Computed values

Crystal & Space group & Case & Theory & Remark & Result & expt. \\
\hline
MgGa3 & Pm-3m & - & GW (G₀W₀@PBE) & - & density of states within about 0.2 eV of the Fermi level 0.344 states/eV per atom & - \\
Hf2ZrO & Cc, no. 9 & biaxial ε_∥ = +0.5%, (001) plane & r2SCAN+D3(BJ) & - & density of states within about 0.2 eV of the Fermi level 0.303 states/eV per atom; energy relative to the unstrained cell 0.820 meV/atom; mean in-plane stress, positive in tension 1.476 GPa & - \\
ordered Mg0.25Zn0.75Pd & P4/mmm, no. 123 & - & DFT-r2SCAN & - & density of states within about 0.2 eV of the Fermi level 0.216 states/eV per atom; shear modulus (Hill average) 62.20 GPa; Young's modulus (Hill average) 163.1 GPa; elastic constant C11 213.2 GPa; elastic constant C12 103.9 GPa; elastic constant C13 122.1 GPa & - \\
FeS & P-6m2, no. 187 & at a pressure of 6 GPa & DFT (LDA) & not the ground state & density of states within about 0.2 eV of the Fermi level 1.104 states/eV per atom; mean Fermi velocity 2.254 10⁵ m/s; spin polarisation near the Fermi level -43.39 %; largest spin moment on one atom 1.531 μB; magnetocrystalline anisotropy (positive for an easy axis) 0.394 meV/atom; magnetocrystalline anisotropy per volume (positive for an easy axis) 5.410 MJ/m³ & FeS (NiAs type, P63/mmc) at ambient pressure: magnetic anisotropy constant 0.01 MJ/m³; FeS (P-62c) at ambient pressure: ordered moment 3.21 μB (for Fe) \\
Al3Cu4 & I4/mmm & +1% uniaxial strain along [001] & DFT-r2SCAN & - & density of states within about 0.2 eV of the Fermi level 0.186 states/eV per atom; energy relative to the unstrained cell 0.337 meV/atom; uniaxial stress, positive in tension 0.998 GPa & - \\
BeAg2SnSe4 & I-42m, no. 121 & biaxial ε_∥ = +1%, (001) plane & DFT-PBEsol & - & density of states within about 0.2 eV of the Fermi level 0.107 states/eV per atom; energy relative to the unstrained cell 0.851 meV/atom; mean in-plane stress, positive in tension 0.562 GPa & - \\
Ca2Pt2Hg & Immm & on the lattice of Ca2Pt2Zn & r2SCAN+SOC & - & density of states within about 0.2 eV of the Fermi level 0.424 states/eV per atom & - \\
TiMo2Si3Ge3 & C2 & +2.4% uniaxial strain along [010] & DFT-PBEsol & - & density of states within about 0.2 eV of the Fermi level 0.394 states/eV per atom; energy relative to the unstrained cell 7.371 meV/atom; uniaxial stress, positive in tension 6.641 GPa & - \\
VCr2CoRh4 & I4/mmm, no. 139 & at a pressure of 6 GPa & DFT-PBEsol & doubtful & density of states within about 0.2 eV of the Fermi level 1.103 states/eV per atom; spin polarisation near the Fermi level 27.93 %; largest spin moment on one atom 1.287 μB & - \\
Sc3Cd2In & P4/mmm, no. 123 & +2.4% biaxial strain parallel to (100), zero out-of-plane strain & DFT-PBEsol & - & density of states within about 0.2 eV of the Fermi level 1.009 states/eV per atom; energy relative to the unstrained cell 10.60 meV/atom; mean in-plane stress, positive in tension 3.397 GPa & - \\
Sc5Co4Ga & P4/mmm, no. 123 & +2.4% strain applied along the [100] axis & DFT-PBEsol & - & density of states within about 0.2 eV of the Fermi level 0.529 states/eV per atom; spin polarisation near the Fermi level 8.97 %; largest spin moment on one atom 0.357 μB; energy relative to the unstrained cell 3.324 meV/atom; uniaxial stress, positive in tension 3.033 GPa & - \\
Pt4CuAl3 & P2/m, no. 10 & lattice fixed to that of Ag4CuAl3 & WC & - & density of states within about 0.2 eV of the Fermi level 0.325 states/eV per atom & - \\
Rb2Cu6SnGe & R3m, no. 160 & - & DFT-r2SCAN & - & density of states within about 0.2 eV of the Fermi level 0.209 states/eV per atom & - \\
RuNi3 & Pm-3m, no. 221 & lattice fixed to that of RuPd3 & WC & - & density of states within about 0.2 eV of the Fermi level 1.419 states/eV per atom; mean Fermi velocity 2.172 10⁵ m/s; spin polarisation near the Fermi level -52.62 %; shear modulus (Hill average) 40.43 GPa; Young's modulus (Hill average) 98.43 GPa; elastic constant C11 95.10 GPa & - \\
face-centered cubic Ir & - & biaxial ε_∥ = +1.5%, (110) plane & MN12-SX & - & density of states within about 0.2 eV of the Fermi level 0.641 states/eV per atom; mean Fermi velocity 10.47 10⁵ m/s & - \\
W4Ir2PtAg & Pmm2, no. 25 & biaxial ε_∥ = +1%, (001) plane & vdW-DF-cx & - & density of states within about 0.2 eV of the Fermi level 0.539 states/eV per atom & - \\
Ag5Li3 & P4/mmm & at 3 GPa & DFT-PBEsol & - & density of states within about 0.2 eV of the Fermi level 0.330 states/eV per atom & - \\
ZnPd2In & P6_3/mmc, no. 194 & - & DFT (LDA) & doubtful & density of states within about 0.2 eV of the Fermi level 0.364 states/eV per atom & - \\
ordered Hf0.2Zr0.8Zn & P4/mmm, no. 123 & -0.8% strain applied along the [100] axis & r2SCAN+SOC & - & density of states within about 0.2 eV of the Fermi level 0.249 states/eV per atom & - \\
NbS2 & R-3m & +2.4% biaxial strain in the (0001) plane & HSE06+D3(BJ) & - & density of states within about 0.2 eV of the Fermi level 0.587 states/eV per atom; mean Fermi velocity 4.876 10⁵ m/s & - \\
Pb2Si2CGe3 & Cmm2, no. 35 & - & HSE12s & - & density of states within about 0.2 eV of the Fermi level 0.291 states/eV per atom & - \\
Co5Pt4 & I4/mmm & - & DFT-r2SCAN & - & density of states within about 0.2 eV of the Fermi level 0.818 states/eV per atom; spin polarisation near the Fermi level -69.51 %; largest spin moment on one atom 2.112 μB & - \\
La2NiVO6 & R-3 & at 1.5 GPa & DFT-r2SCAN & doubtful: the run may have ended in a false, metastable or unconverged electronic or spin state & density of states within about 0.2 eV of the Fermi level 0.469 states/eV per atom; spin polarisation near the Fermi level -100 % & - \\
PtPdCu3 & Imm2, no. 44 & - & DFT-HSE06 & - & density of states within about 0.2 eV of the Fermi level 0.301 states/eV per atom & - \\